rhombohedral In7Te10 (R32, rhombohedral), antimony-for-tellurium substitution (site 2 of 5), on 1 of 20 sublattice sites / PET-OMat-S (machine-learned potential) / substitutional energy 0.22 eV
monoclinic Sn4Se5S3 (Cm, monoclinic), sheet, 1 monolayer / DFT (LDA) (remark: doubtful) / CBM depth below vacuum 5.54 eV
trigonal Cr3TaCN3 (P3m1, trigonal), boron-for-carbon substitution, on 1 of 4 sublattice sites / MACE-MPA-0 (machine-learned potential) / substitutional energy 0.27 eV
cubic In (indium) (Im-3m, cubic), (001) slab, 13.3 Å thick layer / DFT (PBE) / mean nearest-neighbour (NN) spacing 3.285 Å / slab thickness between the outermost nuclei 11.32 Å / minimum atomic pair distance r_min 3.275 Å
orthorhombic NiPtAl14 (Cmmm, orthorhombic) / DFT (r2SCAN) / formation enthalpy -0.20 eV per atom
orthorhombic MnRuP2(010) surface (Pmc2_1, orthorhombic), 18.3 Å thick layer / DFT (PBE) / net magnetization 0.14 μB/atom
In3GaSe4 (Pm), sheet, 1 layer / hybrid DFT (HSE06) (remark: doubtful) / ionization potential (IP) 6.42 eV
TaPO5, (100) film, thickness: approx. 10 Å, indexing: ordered cell / HSE06@PBE / ionization potential (IP) 8.84 eV
monoclinic Mg5CdO6(100) surface (C2/m, monoclinic), 13.9 Å thick layer / DFT (r2SCAN) (remark: doubtful: it includes the strain energy of another functional's geometry) / surface energy per unit area 2.49 J/m^2
PdBr2 (R-3m), sheet, 2 layers / DFT (r2SCAN) / WF 5.65 eV
diamond cubic silicon(001) surface, H-terminated 13.7 Å slab / HSEsol / theoretical band gap 1.61 eV; vs observed: bulk Si (Fd-3m): band gap = 1.11 eV (indirect)
hexagonal CoFe(11-20) surface (P-6m2, hexagonal), 7.3 Å thick layer / DFT (PBEsol) / surface energy per unit area 2.62 J/m^2
rhombohedral AuCu3 (R-3m, rhombohedral) / DFT (PBE) / density of states within about 0.2 eV of the Fermi energy 0.290 states/eV per atom / average electron speed at the Fermi level 11.07 10⁵ m/s
orthorhombic In3AlAs4 (Pmm2, orthorhombic), neutral vacant arsenic site (next to 1 Al and 3 In), relative to the pure elements, supercell of 32 atoms / vdW-DF-cx (remark: doubtful: it includes the strain energy of another functional's geometry) / E_f 2.82 eV
trigonal Hf2SSe2Te (P3m1, trigonal), chlorine-for-sulfur substitution, 25% Cl-doped / rev-vdW-DF2 (remark: doubtful) / density of states within about 0.4 eV of the Fermi energy 0.263 states/eV per atom
BiFeO2S (P4mm), neutral Fe-on-Bi antisite, 30-atom cell, from the pure elements / DFT (PBE) / E_f 1.39 eV
TiSb2, (101) film, about 11 Å thick / DFT (LDA) / WF 4.46 eV
zinc-blende gallium nitride(110) surface, 8.0 Å thick layer / DFT (PBE) / CBM depth below vacuum 4.31 eV; vs observed: GaN (P63mc): electron affinity = 4.11 eV
monoclinic YSc2N3 (P2/m, monoclinic) / DFT (LDA) / theoretical energy of the lowest unoccupied state relative to the highest occupied state 0.000 eV
tetragonal HfTiN2 (P4/mmm, tetragonal) / DFT (PBE) / a-axis lattice constant 3.127 Å / unit-cell edge length c 4.404 Å / density 9.809 g/cm³ / mean nearest-neighbour (NN) spacing 2.202 Å / minimum atomic pair distance r_min 2.202 Å
monoclinic AgCuGeSe3(010) surface (Cm, monoclinic), 8.2 Å thick layer / DFT (PBE) / CBM depth below vacuum 4.62 eV
SiC (P3m1), (11-20) surface, 4.6 Å film / DFT (PBE) / WF 4.84 eV; vs observed: SiC (phase not stated): work function = 3.5 eV (thermionic emission)
Al3InP2AsSb (Pmm2) / DFT (PBE) / conduction-band effective mass 0.15 m_0
Nowotny–Juza lithium zinc nitride / HSE06@PBE / theoretical lowest direct bandgap 1.694 eV; vs observed: band gap = 1.98 eV (photoacoustic spectroscopy)